Formula & Space group & measured & Theory & Result \\
\hline
PtIn$_{2}$ & Fm-3m & volume = 21.48 Å³/atom (diffraction) & r2SCAN+SOC & V/N 21.8 A^3/atom \\
Nb$_{6}$CN$_{5}$ & P-31m & - & DFT (PBEsol) & intrinsic resistivity at 300 K 18.8 μΩ cm \\